Computed values

We ran WC on rutile tin dioxide in #136 and found that its calculated energy band gap is 0.8 eV. In experiments on it, the band gap is 3.5 eV (approximate).

We ran DFT-LDA on InAl2Sb2As in #119 and found that its calculated energy band gap is 0.4 eV.

We ran r²SCAN+D4 on tetragonal CsAuI3 perovskite and found that its calculated energy band gap is 0.5 eV. Experiment gives it a band gap of 1.31 eV (mixed-valence double perovskite, direct).

We ran DFT (r2SCAN) on Ru2Ti3 in #139 and found that its calculated energy band gap is 0.0 eV.

We ran GW (G₀W₀@PBE) on CaMgS2 in P4/mmm and found that its calculated energy band gap is 3.5 eV.

We ran PBE+D3(BJ) on B2 rubidium chloride and found that its calculated energy band gap is 4.9 eV. Experimentally, RbCl (Fm-3m) has a band gap of 8.5 eV.

When 2H-AlAuO2 in #194 is calculated with DFT (PBEsol), the calculated energy band gap is 0.7 eV.

We ran PW91 on ordered Hg0.5Mg0.5Se0.5Te0.5 in #25 and found that its calculated energy band gap is 0.5 eV.

When TiIn2 in I4/mmm is calculated with DFT (r2SCAN), the calculated energy band gap is 0.0 eV.

We ran GW (G₀W₀@PBE) on wurtzite ZnO in P63mc and found that its calculated energy band gap is 1.8 eV. Measurements on ZnO (P63mc) find a band gap of 3.2 eV (300 K).

We ran DFT (PBEsol) on antiperovskite Ca3NSb and found that its calculated energy band gap is 0.3 eV.

We ran DFT (PBE) on LiNiH2 in #123 and found that its calculated energy band gap is 0.0 eV.

When rock-salt strontium sulfide is calculated with GW (G₀W₀@PBEsol), the calculated energy band gap is 3.9 eV. Experimentally, it has a band gap of 4.3 eV (face-centred cubic).

We ran PBEsol0 on ordered Ge0.75Si0.25 in #156 ((0001) biaxial strain, ε = -3%) and found that its calculated energy band gap is 1.1 eV.

When wurtzite Si0.5Ge0.5 in #186 ((0001) biaxial strain, ε = +3.6%) is calculated with hybrid DFT (HSE06), the calculated energy band gap is 0.5 eV. Measurements on Si0.5Ge0.5 (alloy, amorphous) find an optical gap of 1.45 eV (film, hydrogenated a-Si,Ge:H, about 50 at.% Ge, glow discharge, Tauc plot).

We ran PBE0 on AlBAs2 in #115 and found that its calculated energy band gap is 2.1 eV.

We ran DFT (r2SCAN) on Ag3Ir in #221 and found that its calculated energy band gap is 0.0 eV.

When PtS in P42/mmc (-3% biaxial strain in the (001) plane, other dimensions held) is calculated with GFN1-xTB (tight binding) (remark: doubtful: it relaxed to a cell whose proportions differ from the given one's by over 8%), the calculated energy band gap is 0.0 eV. When unstrained PtS (P42/mmc) is measured, the band gap is 0.64 eV (thermal gap).

When layered lithium cobalt oxide in #166 is calculated with RPBE, the calculated energy band gap is 0.9 eV.

When zinc-blende boron arsenide (under an applied pressure of 9 GPa) is calculated with DFT (PBE), the calculated energy band gap is 1.1 eV. In the lab, BAs (zincblende, F-43m) at ambient pressure shows a band gap of 1.82 eV.

We ran HSE06@PBE on In2AlN3 in #164 (shear strain of +1.5% between the [0001] and [11-20] directions) and found that its calculated energy band gap is 2.2 eV.

We ran HSE06@PBE on RbBiS2 in #166 and found that its calculated energy band gap is 2.0 eV. In the lab, it shows a band gap of 1.36 eV (300 K, thermal gap).

When B2 MgSc is calculated with DFT-LDA, the calculated energy band gap is 0.0 eV.

When rock-salt lead selenide in #225 is calculated with GW (G₀W₀@PBE), the calculated energy band gap is 0.6 eV. As measured, PbSe (Fm-3m) has a band gap of 0.26 eV (295 K, optical absorption edge).

When WVC2 in Pmm2 is calculated with revPBE, the calculated energy band gap is 0.0 eV.

We ran HSE06@PBE on t-zirconia and found that its calculated energy band gap is 6.1 eV. In experiments on it, the band gap is 5.8 eV (tetragonal).

When ordered Sc0.5Al0.5N in #123 is calculated with DFT (PBE), the calculated energy band gap is 0.7 eV.

We ran HSE06@PBE on CuAu-ordered Ga0.5Al0.5As in #115 and found that its calculated energy band gap is 1.8 eV.

We ran HSEsol on TiSiC2 in #160 (biaxially strained by +1.5% in the (0001) plane, cell otherwise fixed) and found that its calculated energy band gap is 2.1 eV.

We ran DFT (PBEsol) on RbScS2 in #166 and found that its calculated energy band gap is 1.6 eV.

We ran GW (G₀W₀@PBEsol) on marcasite-type ruthenium diarsenide and found that its calculated energy band gap is 0.8 eV. As measured, it has a band gap of 0.69 eV (powder, temperature-dependent resistivity).

When zinc-blende cadmium sulfide is calculated with HSE06@PBE, the calculated energy band gap is 2.0 eV. In experiments on CdS (F-43m), the band gap is 2.42 eV (sphalerite, 298 K).